BaHgAsF in No. 129, at p = 3 GPa
functional: HSE
calculated band gap E$_g$: 0.27 eV

MnFe in No. 51
functional: HSE12
calculated band gap E$_g$: 0.00 eV

silver aluminum sulfide in No. 156
functional: B3PW91
calculated band gap E$_g$: 3.12 eV
experiment: AgAlS2 (I-42d): band gap = 3.13 eV (single crystal, room-temperature gap)

Rb4HfSe4 in I-42m, +2.25% biaxial strain in the (001) plane
functional: HSE
calculated band gap E$_g$: 2.90 eV

BaPbSn$_2$O$_6$ in No. 25, -4.5% equibiaxial strain in (010), other strain components zero
functional: HSE06@PBE
calculated band gap E$_g$: 3.62 eV

Mg5TeSe4 in Immm, +1% biaxial strain in the (100) plane
functional: HSE
calculated band gap E$_g$: 1.51 eV

okayamalite (Ca$_2$B$_2$SiO$_7$), uniaxial [100] strain of +2%, laterally clamped
functional: GW (G0W0 from PBEsol)
calculated band gap E$_g$: 8.11 eV

ilmenite-type CuVO$_3$ in No. 148, +1.5% uniaxial deformation along [0001]
functional: r²SCAN
calculated band gap E$_g$: 0.71 eV